With r2SCAN+rVV10, we obtain for simple cubic elemental bismuth (space group Pm$\bar{3}$m) an average volume per atom of 33.8 Å³ per atom. When Bi (R-3m) is measured, the volume is 35.38 Å³/atom (diffraction).